r²SCAN run on alpha-TiAu, applied [110]–[001] shear of +3.38% (remark: without LO-TO splitting) finished: maximum zone-center phonon frequency (no LO-TO splitting) = 292 cm^-1
DFT-LDA run on AgGa₃As₂Se₂ [No. 115] finished: volume per atom = 23.1 Å3/atom
r²SCAN run on BaAu₂SiSe₄ [No. 23] finished: enthalpy of formation = -0.87 eV per atom
PET-OMat-S (machine-learned potential) run on LaAg3Au [Imm2] (remark: doubtful: the cell and its end members may not have kept one structure) finished: enthalpy of mixing ΔH_mix from the I4/mmm end members LaAu₄ and LaAg₄ = -24.50 meV per atom
r2SCAN+D3(BJ) run on MgSeO4 [Pmn21] finished: enthalpy of formation = -1.60 eV per atom [observed: MgSeO4 (phase not stated): formation enthalpy -968.51 kJ/mol (298 K)]
GGA-PBEsol run on IrRhPt₁₀ [No. 12], +1.5% (001) biaxial strain (remark: without LO-TO splitting) finished: maximum zone-center phonon frequency (no LO-TO splitting) = 203 cm^-1
TM run on VTi2SiC4 [P3m1], on the lattice of WTi2SiC4 (remark: doubtful: the cell isn't fully relaxed) finished: calculated electronic band gap = 0.00 eV
r²SCAN run on La4CSeS2 [P2/m] finished: volume per atom = 25.4 Å3/atom
r²SCAN run on TaSiP [No. 129] finished: near-Fermi-level density of states (DOS, window half-width ≈ 0.2 eV) = 0.217 states/eV per atom, isotropically averaged Drude plasma energy = 2.613 eV, free-carrier plasma energy in the ab plane = 2.617 eV, ħω_p,c = 2.604 eV, (ρλ)_avg over directions = 34.17 10⁻¹⁶ Ω m², ρλ figure of merit for basal-plane transport = 32.45 10⁻¹⁶ Ω m²
GGA-PBEsol run on SrTiO₃ [No. 11], uniaxially strained by +1.5% along [001] finished: ε(0) = 10.0 [observed: unstrained SrTiO3 (Pm-3m): static permittivity 290 (dielectric spectroscopy up to GHz)]
r2SCAN+rVV10+SOC run on PbCaS₂ [No. 166] finished: enthalpy of formation = -1.55 eV per atom
HSE run on ZrWPtS₆ [No. 156] finished: calculated electronic band gap = 0.00 eV
HSE run on Cd₂Be₄S₃Se₃ [No. 156] finished: volume per atom = 19.1 Å3/atom
r2SCAN+D4 run on InGa₂N₂As [No. 156], pressurized to 5 GPa finished: volume per atom = 15.5 Å3/atom
r²SCAN run on RbAg₂YCl₆ [No. 148], cell parameters taken from KAg₂YCl₆ finished: calculated electronic band gap = 3.75 eV
HSE run on Ba₂SnPbO₆ [No. 12], uniaxially strained by +2% along [100] finished: calculated smallest direct gap = 1.277 eV, energy relative to the unstrained structure = 3.601 meV per atom, uniaxial normal stress (compression negative) = 3.873 GPa
HSE run on Ag₅Al [No. 123], pressurized to 1.5 GPa finished: near-Fermi-level density of states (DOS, window half-width ≈ 0.2 eV) = 0.243 states/eV per atom
GGA-PBEsol run on KLiZnTe₂ [No. 119] (remark: doubtful) finished: hole effective mass (harmonic mean over directions) = 0.623 m_e
r²SCAN run on Rb2TeBr4I2 [C2/m] finished: ρ = 4.091 g/cm^3, mean nearest-neighbour distance = 2.975 Å, unit-cell parameter a = 13.78 Å, lattice parameter b = 7.829 Å, unit-cell edge length c = 7.987 Å, lattice parameter β (conventional cell) = 124.8 deg
r²SCAN run on VNi₂Si₂ [No. 139] (remark: without LO-TO splitting) finished: maximum zone-center phonon frequency (no LO-TO splitting) = 588 cm^-1
r²SCAN run on BaSe₃ [No. 12] finished: ρ = 5.254 g/cm^3, mean nearest-neighbour distance = 2.828 Å, unit-cell parameter a = 10.51 Å, lattice parameter b = 5.094 Å, unit-cell edge length c = 4.502 Å, lattice parameter β (conventional cell) = 101.0 deg [observed: BaSe3 (BaS3 type, P-421m): density 5.52 g/cm³ (X-ray powder diffraction)]
GGA-PBEsol run on LuNiSiN [No. 129] finished: bulk modulus = 170 GPa
BLYP run on MoZn₅ [No. 65] finished: near-Fermi-level density of states (DOS, window half-width ≈ 0.2 eV) = 0.358 states/eV per atom
GGA-PBEsol run on HfV₂PtS₈ [No. 12], cell parameters taken from HfSn₂PtS₈ finished: mean nearest-neighbour distance = 2.425 Å, average nearest-neighbor distance at the 6-coordinate V site = 2.425 Å
r²SCAN run on CsPbSb [No. 156] finished: highest phonon frequency at q = 0 for the cell used in the calculation = 135.3 cm^-1
HSE run on PbPtO₄ [No. 109] (remark: without LO-TO splitting) finished: maximum zone-center phonon frequency (no LO-TO splitting) = 760 cm^-1
GGA-PBEsol run on RbScMgBr₆ [No. 149] finished: volume per atom = 34.4 Å3/atom
PET-OMat-S (machine-learned potential) run on SrCdSi [No. 194] finished: c44 = 26.61 GPa, polycrystalline Poisson's ratio ν (Hill average) = 0.218, polycrystalline longitudinal sound velocity = 4.086 km s⁻¹, polycrystalline transverse sound velocity = 2.453 km s⁻¹, elastic Debye temperature θ_D = 269.2 K
GGA-PBEsol run on TaNbPd₁₀ [No. 12] finished: enthalpy of formation = -0.40 eV per atom
DD-PBE0 run on hexagonal LiO [P63/mmc] finished: calculated electronic band gap = 5.84 eV [observed: optical gap 3.0 eV (powder, 295 K, UV/Vis diffuse reflectance)]
GGA-PBEsol run on NbRu5 [P-62m] (remark: without LO-TO splitting) finished: maximum zone-center phonon frequency (no LO-TO splitting) = 233 cm^-1
r²SCAN run on Hf₂WPd [No. 123], ε = +4.5% along [110], all other strain components zero finished: min. optical phonon freq. at Γ (imag. as negative) = 77.49 cm^-1